Formula  Space group  Functional  Remark  Result  observed
Sc4ZnAl3  R-3m  r2SCAN  -  net magnetization 0.0 μB/atom  -
monoclinic LaTaO4  -  MPB, on r²SCAN with the gap of HSE06  -  minimum wavelength for anomalous GVD in a waveguide 575 nm  -
Li2BeSiO4  Pc  AMSET (on r²SCAN's bands)  -  photodiode electron mobility μn 137.2 cm²/(V s); hole mobility in the photodiode 7.6 cm²/(V s)  -
Pb3GeO5  P21  r2SCAN  -  cell volume per atom 17 Å^3/atom  volume = 16.69 Å³/atom (diffraction)
L21 Mn2CoAl  -  r2SCAN  -  second-highest principal plasma energy divided by the highest 1; α_sol (flat surface) 46 %; light transmittance τv of a layer of thickness 200 nm under daylight illumination 0.00 %; plasmonic figure of merit −ε′/ε″ at 555 nm 0.00; reflectance at 555 nm 47 %; reflectance contrast between polarisations at 555 nm 0 points  -
BaAuSn  Imm2  r2SCAN  -  crystal density 8.53 g cm⁻³; E_compound − E_competing phases -23 meV atom⁻¹; crystal binding energy relative to isolated atoms 3.71 eV atom⁻¹; DOS at the Fermi level 0.27 per eV per atom  -
Cd2ZnTe2S  Cmc21  r²SCAN+rVV10  -  phonon thermal conductivity κph in the direction where it is highest, from the Boltzmann equation with r2SCAN at 300 K 3.80 W/m-K  -
BaV4O9  P4/n  Meep, on r²SCAN+U with the gap of HSE06  -  wire-grid polarizer extinction ratio at 365 nm 0.0 dB; wire-grid transmission for the passed polarisation at 365 nm 96 %  -
CaC2  I4/mmm  TASK  -  calculated difference between the minimum direct gap and the fundamental gap with the TASK functional 1.06 eV  -
Ce(AsO4)F  Pnma  r²SCAN+rVV10  -  formation energy per atom -2.6 eV atom⁻¹  -
TlCuThSe3  Cmcm  a photodiode's simulation (drift-diffusion, with HSE06's gap and AMSET on r²SCAN's bands)  for evenly absorbed light, since the calculation absorbs none  bandwidth (BW) as a photodiode 1.71 GHz; saturation photocurrent density 1104.7 A/cm²  -
Magnéli phase Ti4O7  -  r2SCAN  -  shear modulus μ 88 GPa; elastic modulus (E) 229 GPa  -